crystal & symmetry & system & functional & remark & result & measured \\
\hline
cubic Sc$_3$BiO & Pm$\bar{3}$m & - & r2SCAN+rVV10 & - & density 6.65 g/cm^3; energy above the convex hull of competing phases 241 meV per atom; cohesive energy (E$_{coh}$) 5.07 eV atom⁻¹; density of states at the Fermi level 1.04 per eV per atom & - \\
monoclinic Ag$_2$HgGeTe$_3$S & Cm & neutral tellurium vacancy defect (Vac$_\text{Te}$), Te-rich & r2SCAN+rVV10 & - & energy of formation 1.47 eV & - \\
tetragonal ScRh$_3$As(001) surface & I4mm & - & the study of adsorption in HSE06 (starting from r2SCAN's structures) & - & E$_{ad}$ of H using HSE06 -0.881 eV & - \\
orthorhombic Ho$_2$TeS$_2$ & Immm & - & r²SCAN & 4f moments left out & magnetic moment 0.00 μ_B/atom & - \\
monoclinic Hf$_6$P$_2$N & C2/m & - & r²SCAN & - & formation energy -1.18 eV atom⁻¹ & - \\
monoclinic HgSi$_{29}$N$_{40}$ & Pm & - & r²SCAN & - & magnetic moment 0.00 μ_B/atom & - \\
Pd7B3 & P63mc & interstitial Br & r²SCAN & for that concentration alone, with the framework broken & binding energy E$_b$ of one inserted Br atom -2.75 eV & - \\
TiGa2 & I41/amd & (118) surface & r²SCAN & - & work function 4.31 eV & - \\
La2Ir4ZnGe3 & P-4m2 & (103) surface & r²SCAN & - & surface energy 1.39 J/m² & - \\
hexagonal YPt$_2$B & P6$_2$22 & - & r²SCAN & - & density 12.49 g/cm^3; energy above the convex hull of competing phases -83 meV per atom; cohesive energy (E$_{coh}$) 6.52 eV atom⁻¹; density of states at the Fermi level 0.20 per eV per atom & - \\
tetragonal Cs$_2$AsCl$_5$ & I4mm & - & r2SCAN+rVV10 & - & bulk modulus 13 GPa & - \\
orthorhombic CrSBr (chromium sulfide bromide) & Pmmn & - & r2SCAN+rVV10 & the magnetic order is undecided & largest site-resolved magnetic moment 2.78 μ_B; magnetization 0.52 T; FM stabilisation energy against the most favourable competing order 0.0 meV per magnetic atom & ordered moment 3.09 μB (orthorhombic FeOCl-type, for Cr, 1.8 K, neutron powder diffraction), saturation moment per atom 0.9167 μB (orthorhombic layered van der Waals, single crystal, in a saturating field, magnetization) \\
orthorhombic Ca$_3$SnSe$_4$ & Pmmm & - & r2SCAN+rVV10 & - & bulk modulus 54 GPa & - \\
orthorhombic UNiIr & Imma & - & r²SCAN & - & density 16.76 g/cm^3; energy above the convex hull of competing phases -33 meV per atom; cohesive energy (E$_{coh}$) 6.27 eV atom⁻¹; density of states at the Fermi level 1.08 per eV per atom & - \\
rhombohedral ordered Hf$_{0.5}$Zr$_{1.5}$C & R$\bar{3}$m & - & r²SCAN & - & formation energy -0.75 eV atom⁻¹ & - \\
monoclinic Zn$_2$CoTeO$_6$ & C2/c & - & r2SCAN+U & - & density 5.97 g/cm^3; energy above the convex hull of competing phases -17 meV per atom & - \\
tetragonal Mg$_2$Pt(321) surface & I4/mcm & - & r²SCAN & - & surface energy 1.22 J/m² & - \\
cubic lanthana & - & - & HSE & - & formation energy -3.53 eV atom⁻¹ & La2O3 (A-type hexagonal, P-3m1): formation enthalpy -1793.7 kJ/mol \\
monoclinic Y$_2$ZnO$_4$ & C2/m & - & r²SCAN & - & density 5.18 g/cm^3; energy above the convex hull of competing phases 63 meV per atom; cohesive energy (E$_{coh}$) 6.18 eV atom⁻¹ & - \\
triclinic Bi$_3$Ta$_{12}$NbO$_{36}$ & P1 & - & HSE & - & theoretical band-gap energy 1.97 eV & - \\
tetragonal BeIn$_2$Te$_4$ & I$\bar{4}$ & - & r2SCAN+rVV10 & - & theoretical band-gap energy 1.33 eV & - \\
monoclinic Bi$_2$Ti$_4$O$_{11}$ (bismuth tetratitanate) & C2/m & copper at the bismuth position (Cu$_\text{Bi}$) & the study of a defect (r2SCAN, against HSE06's band edges) & - & defect formation energy at mid-gap under the most favorable growth conditions 1.52 eV & - \\
cubic zirconium molybdate & P2$_1$3 & - & r²SCAN & - & formation energy -2.53 eV atom⁻¹ & - \\
Ca7CuZn24O32 & P1 & - & B3LYP & - & formation energy -1.91 eV atom⁻¹ & - \\